Simulation summary

tetragonal CaCu2Si2 in I4/mmm, no. 139 by DFT (PBE) -> volume per atom 16 A^3/atom [experiment: volume = 16.32 Å³/atom (diffraction)]
Na4Sr2SnAs4 in P63cm by r²SCAN+rVV10 -> volume per atom 28 A^3/atom
triclinic Pb2HgCrO6 in P-1, no. 2 by DFT (r2SCAN) -> volume per atom 17 A^3/atom [experiment: volume = 16.56 Å³/atom (293 K, diffraction)]
monoclinic GaCl3 in P2_1/c, no. 14, no spin by r²SCAN+rVV10 -> volume per atom 27 A^3/atom [experiment: GaCl3 (C2/m): volume = 29.31 Å³/atom (diffraction)]
orthorhombic Na2CaGe in Pmmn, no. 59 by DFT (r2SCAN) -> volume per atom 26 A^3/atom
monoclinic MnBr3 in C2/m, no. 12 by DFT (r2SCAN) -> volume per atom 29 A^3/atom
cubic Ho4Ni3Bi4 in P-43m, no. 215 by DFT (PBE) -> volume per atom 24 A^3/atom
hexagonal CrAs in P6_3/mmc, no. 194 by DFT (r2SCAN) -> volume per atom 17 A^3/atom [experiment: CrAs (Pnma): volume = 15.57 Å³/atom (diffraction)]
tetragonal Ca4UO5 in I4/m, no. 87 by r²SCAN+U -> volume per atom 14 A^3/atom
cubic Co2BeSi in Fm-3m, no. 225 by DFT (PBEsol) -> volume per atom 9 A^3/atom
cubic Hf4Re3Co in Im-3m, no. 229 by DFT (r2SCAN) -> volume per atom 17 A^3/atom
hexagonal AgBiTe2 in P6_3mc, no. 186, no spin by r²SCAN+rVV10 -> volume per atom 32 A^3/atom [experiment: AgBiTe2 (P-3m1): volume = 29.89 Å³/atom (diffraction)]
triclinic Mn4F11 in P1, no. 1 by r²SCAN+U -> volume per atom 13 A^3/atom
cubic Rb2VMoF6 in Fm-3m, no. 225 by DFT (PBE) -> volume per atom 16 A^3/atom
monoclinic Rb2K3PuCl8 in C2/m, no. 12 by r²SCAN+rVV10 -> volume per atom 33 A^3/atom
orthorhombic Cs2VS3 in Cmcm, no. 63 by r²SCAN+rVV10 -> volume per atom 30 A^3/atom
tetragonal MgHgSiS4 in I-4, no. 82 by DFT (r2SCAN) -> volume per atom 23 A^3/atom
YAgTe2 in P-421m by r²SCAN+rVV10 -> volume per atom 29 A^3/atom
orthorhombic La2Se2S in Pnma, no. 62 by hybrid DFT (HSE06) -> volume per atom 27 A^3/atom
tetragonal LaRh2Pb2 in P4/nmm, no. 129 by DFT (r2SCAN) -> volume per atom 23 A^3/atom
monoclinic Cs2BiCl5 in C2/m, no. 12 by r²SCAN+rVV10 -> volume per atom 34 A^3/atom
cubic Th3Pt3Sb4 in I-43d, no. 220 by DFT (r2SCAN) -> volume per atom 24 A^3/atom
Ni2MnSn in P4/mmm by DFT (r2SCAN) -> volume per atom 14 A^3/atom [experiment: Ni2MnSn (Fm-3m): volume = 13.91 Å³/atom (diffraction)]
Na2NpF6 in Immm by DFT (r2SCAN) -> volume per atom 14 A^3/atom
RbPt4P in P4/mmm by DFT (r2SCAN) -> volume per atom 21 A^3/atom
orthorhombic CoPd2 in Immm, no. 71 by DFT (PBE) -> volume per atom 14 A^3/atom
monoclinic Mn3Cr2Se6 in C2/m, no. 12 by DFT (r2SCAN) -> volume per atom 20 A^3/atom
hexagonal KAuTe in P-6m2, no. 187 by DFT (r2SCAN) -> volume per atom 32 A^3/atom [experiment: KAuTe (P63/mmc): volume = 30.36 Å³/atom (diffraction)]
cubic Ti3Ga in Pm-3m, no. 221 by DFT (r2SCAN) -> volume per atom 16 A^3/atom [experiment: Ti3Ga (P63/mmc): volume = 16.54 Å³/atom (diffraction)]
monoclinic NaCuFe2S4 in Cm, no. 8 by DFT (r2SCAN) -> volume per atom 22 A^3/atom
monoclinic AuSbTe in C2/m, no. 12 by r²SCAN+rVV10 -> volume per atom 26 A^3/atom
triclinic NaHP2O6 in P1, no. 1 by hybrid DFT (HSE06) -> volume per atom 15 A^3/atom